## CSe2 (Cmce), at 3 GPa
DFT (LDA) results
electron effective mass: 0.72 m_0

## hexagonal Rb$_{2}$MnF$_{6}$, spin polarization neglected
DFT-r2SCAN results
V/N: 15.8 A^3/atom
experiment: Rb2MnF6 (P63mc): volume 15.67 Å³/atom (diffraction)

## tetragonal CaLaFe$_{4}$Si$_{4}$ (P4/mmm, No. 123), lattice parameters set to CaLaFe$_{4}$Ge$_{4}$ values
DFT-r2SCAN results
avg. NN distance r$_{NN}$: 2.467 angstrom
average Si-site bond length (4 nearest neighbors): 2.253 angstrom

## tetragonal WZnAl$_{2}$ (I$\bar{4}$m2, No. 119)
DFT-HSE06 results
DOS within ~0.2 eV of E$_{F}$: 0.074 states/eV per atom

## trigonal TiW$_{4}$Si$_{3}$C$_{8}$ (P3m1, No. 156)
BLYP results
remark: doubtful: it includes the strain energy of another functional's geometry
formation enthalpy: 0.13 eV atom⁻¹

## trigonal Zr$_{3}$TiC$_{2}$Ge$_{2}$ (P3m1, No. 156)
DFT-PBEsol results
C$_{33}$: 268.5 GPa
C$_{44}$: 110.7 GPa
VRH Poisson's ratio: 0.247
polycrystalline longitudinal sound velocity: 6.537 km/s
polycrystalline transverse sound velocity: 3.788 km/s
Debye temperature from elastic constants: 503.5 K

## AuCu2GeTe4 (Ama2)
DFT-PBEsol results
calculated band gap: 0.00 eV

## rhombohedral Au$_{2}$Ag$_{3}$ (R$\bar{3}$m, No. 166)
DFT-PBEsol results
formation enthalpy: -0.04 eV atom⁻¹

## Ta2PdNi3Al2 (P3m1)
PET-OMat-S (machine-learned potential) results
C$_{44}$: 75.64 GPa
VRH Poisson's ratio: 0.305
polycrystalline longitudinal sound velocity: 5.384 km/s
polycrystalline transverse sound velocity: 2.851 km/s
Debye temperature from elastic constants: 391.2 K

## monoclinic LiSc$_{2}$OsO$_{6}$ (P2$_{1}$/c, No. 14), biaxially strained by +1% in the (001) plane
GW (G₀W₀@r²SCAN) results
calculated band gap: 1.90 eV

## cubic WPd$_{12}$ (Im$\bar{3}$, No. 204)
GFN1-xTB (tight binding) results
V/N: 16.3 A^3/atom

## orthorhombic ZnTiO$_{3}$ (Pnma, No. 62)
DFT-HSE06 results
median energy of optical excitations: 7.301 eV

## monoclinic C$_{6}$H$_{20}$Cl$_{2}$N$_{2}$O$_{10}$ (C2/c, No. 15), external pressure of 3 GPa
PBE0-1/3 results
calculated band gap: 9.68 eV

## tetragonal LaCoGeN (P4/nmm, No. 129)
N12 results
V/N: 15.4 A^3/atom

## monoclinic Fe$_{2}$Au$_{6}$Li (C2/m, No. 12)
WC results
net magnetization: 0.71 μ_B/atom

## tetragonal Li$_{2}$SrCrO$_{4}$ (I$\bar{4}$2m, No. 121)
DFT-HSE06 results
cell parameter a: 5.265 angstrom
lattice constant c: 6.773 angstrom
crystallographic density D$_{x}$: 3.847 g/cm3
avg. NN distance r$_{NN}$: 1.922 angstrom

## tetragonal Nb$_{4}$FeIr$_{3}$ (I4/mmm, No. 139)
SevenNet-0 (machine-learned potential) results
formation enthalpy: -0.32 eV atom⁻¹

## monoclinic CrPdAu$_{6}$ (C2/m, No. 12)
DFT-r2SCAN results
net magnetization: 0.54 μ_B/atom

## cubic WMg$_{6}$ (Fm$\bar{3}$m, No. 225)
EAM (force field) results
polycrystalline longitudinal sound velocity: 5.268 km/s
polycrystalline transverse sound velocity: 2.836 km/s
Debye temperature from elastic constants: 327.4 K

## C5H13Cl3N2Mn (P21)
rVV10 results
highest spin moment of any atom: 4.148 μ_B

## cubic HfMnAuRh (F$\bar{4}$3m, No. 216), lattice parameters set to HfMnIrRh values
WC results
DOS within ~0.2 eV of E$_{F}$: 0.738 states/eV per atom
mean Fermi speed: 5.107 10⁵ m/s
spin polarization near the Fermi level: -22.16 %
highest spin moment of any atom: 3.755 μ_B

## monoclinic Sc$_{2}$VNiO$_{6}$ (P2$_{1}$/c, No. 14)
DFT-HSE06 results
calculated band gap: 2.24 eV

## monoclinic Zr$_{4}$PSe$_{5}$ (C2/m, No. 12), biaxially strained by +2.4% in the (001) plane
DFT-r2SCAN results
DOS within ~0.2 eV of E$_{F}$: 0.369 states/eV per atom
strain energy: 12.95 meV atom⁻¹
average in-plane stress (tensile positive): 3.523 GPa

## YSi2 (I41/amd), on the lattice of USi2
PBEsol+SOC results
DOS within ~0.2 eV of E$_{F}$: 0.422 states/eV per atom